Calculated properties

Crystal & Symmetry & System & Theory & Result & experimental value \\
\hline
Sr₂MnReSb₄ & I4̄m2 & - & DFT-PBE & formation enthalpy -0.3 eV atom⁻¹ & - \\
Ba₂PCl & R3̄m & -1.5% biaxial strain in the (10-10) plane & SevenNet-l3i5 (machine-learned potential) & atomic volume 35 Å3/atom & unstrained Ba2PCl (R-3m): volume = 35.15 Å³/atom (diffraction) \\